Compound & Symmetry & Case & experiment & Method & Remark & Result \\
\hline
GaAl & R-3m, rhombohedral & +3% biaxial strain in the (10-10) plane & - & GGA-PBE & - & unit cell dimension a 2.880 angstrom; crystal density 4.541 g/cm^3; longest Ga–neighbour distance in the first coordination sphere 3.063 angstrom; lattice strain Δd/d0 of the (10-10) planes -5.326 % \\
BiAlO3 & I4/mcm & at 16 GPa & - & RPBE & - & calculated energy band gap 1.7 eV \\
ScAlN2 & R-3m, rhombohedral & - & - & GGA-PBEsol & - & crystal density 4.261 g/cm^3; mean nearest-neighbour distance 2.111 angstrom \\
Ni2CoAl & P3m1, trigonal & at 2.5 GPa & - & GGA-PBEsol & - & total magnetic moment per atom 0.5 μB per atom \\
wurtzite BN & - & -2% biaxial strain in the (11-20) plane & unstrained BN (hexagonal, P63/mmc): highest zone-centre phonon = 1370 cm⁻¹ (Lorentz oscillator parameters from literature infrared data) & GGA-PBEsol & without LO-TO splitting & highest Γ-point phonon frequency 1148 cm^-1 \\
In2GaAlN4 & I-4, tetragonal & +3% shear strain between [100] and [001] & - & HSE06@PBE & - & calculated smallest valence-to-conduction band gap at the same k-point 1.966 eV \\
Co2Si & I4/mmm, tetragonal & - & - & r²SCAN & - & density of electronic states g(E) within roughly 0.4 eV on either side of the Fermi level 0.624 states/eV per atom; spin polarization near EF -39.80 %; maximum local spin moment 1.063 μ_B \\
Ti3B2Si & P63/mmc, hexagonal & - & - & GGA-PBE & - & crystal density 4.066 g/cm^3; mean nearest-neighbour distance 2.298 angstrom; unit cell dimension a 3.147 angstrom; c-axis lattice parameter 18.41 angstrom; B-site bond length averaged over the 6 nearest neighbours 2.234 angstrom \\
InGa3Se4 & P3m1, trigonal & -1.5% uniaxial strain along [11-20] & - & PET-OMat-S+D3(BJ) (machine-learned potential) & - & E_strained − E_unstrained 1.475 meV atom⁻¹; stress along the uniaxial loading direction (positive for tension) -1.207 GPa \\
Ru2CoPdSi8 & R-3m, rhombohedral & - & - & SevenNet-0 (machine-learned potential) & without LO-TO splitting & highest Γ-point phonon frequency 350 cm^-1 \\
B11 ZrAg & P4/nmm, tetragonal & - & volume = 19.85 Å³/atom (diffraction) & EAM (force field) & doubtful: it relaxed to a cell whose proportions differ from the given one's by over 8% & average volume per atom 20 Å³/atom \\
RuCo3Si4 & R3, rhombohedral & -3% uniaxial strain along [1-100] & - & GGA-PBEsol & - & calculated energy band gap 0.0 eV \\
KTlCl2 & P-3m1 & on the lattice of KTlBr2 & - & GGA-PBEsol & - & compression modulus 10 GPa \\
BaLu2Ta & P-6m2, hexagonal & - & - & PET-MAD-S 1.6 (machine-learned potential) & - & average volume per atom 28 Å³/atom \\
beta-tridymite SiO2 & - & - & volume = 15.23 Å³/atom (diffraction) & Vashishta (force field) & - & average volume per atom 17 Å³/atom \\
Hf2ZrTiO8 & C222 & - & - & GGA-PBEsol & - & calculated energy band gap 3.1 eV \\